Simulation summary

With rev-vdW-DF2, we obtain for SnSeTe (P-6m2) a mean atomic volume of 28 Å^3/atom.
Calculations on orthorhombic germanium dioxide (Pccn) with rigid-ion Morse (force field) yield a mean atomic volume of 17 Å^3/atom. In the lab, GeO2 (P42/mnm) shows a volume of 9.21 Å³/atom (diffraction).